First-principles data

With AM05, we obtain for GeCu2O4 in I-42m, #121 a mean atomic volume of 11.8 Å³/atom.
With DFT (PBEsol), we obtain for ZrHfSi2O8 in I-4m2, #119 (+3% biaxial strain in the (001) plane) a calculated lowest direct band-gap energy E_dir of 4.755 eV.
Calculations on a two-dimensional (2D) nanosheet of BO2N (-1% uniaxial strain in its plane, at right angles to a shortest lattice vector) with SevenNet-0 (machine-learned potential) yield an elastic strain energy of 0.596 meV per atom and a uniaxial stress (tension positive) of -1.067 N/m.
With DFT (PBE), we obtain for InAgPdFe in F-43m, #216 (at 4 GPa) a total magnetic moment per atom of 0.78 Bohr magnetons per atom.
With DFT-LDA, we obtain for a two-dimensional (2D) nanosheet of molybdenum(IV) sulfide (+1.6% uniaxial strain in its plane, at right angles to a shortest lattice vector, other dimensions held) (remark: without LO-TO splitting) a highest phonon wavenumber at q = 0 (without LO–TO splitting) of 473 cm-1.
With PET-OMAD-S+D3(BJ) (machine-learned potential), we obtain for NaKGeAs2 in Ima2, #46 (remark: without LO-TO splitting) a highest phonon wavenumber at q = 0 (without LO–TO splitting) of 281 cm-1.
Calculations on diamond (carbon) with r2SCAN+rVV10 yield a mean atomic volume of 5.6 Å³/atom. As measured, it has a volume of 5.67 Å³/atom (diffraction).
With GLLB-SC, we obtain for hexagonal Na3Sb in P63/mmc (-2.4% biaxial strain in the (11-20) plane) a calculated electronic band gap of 2.02 eV. Measurements on unstrained Na3Sb (α, P63/mmc) find a band gap of 1.1 eV.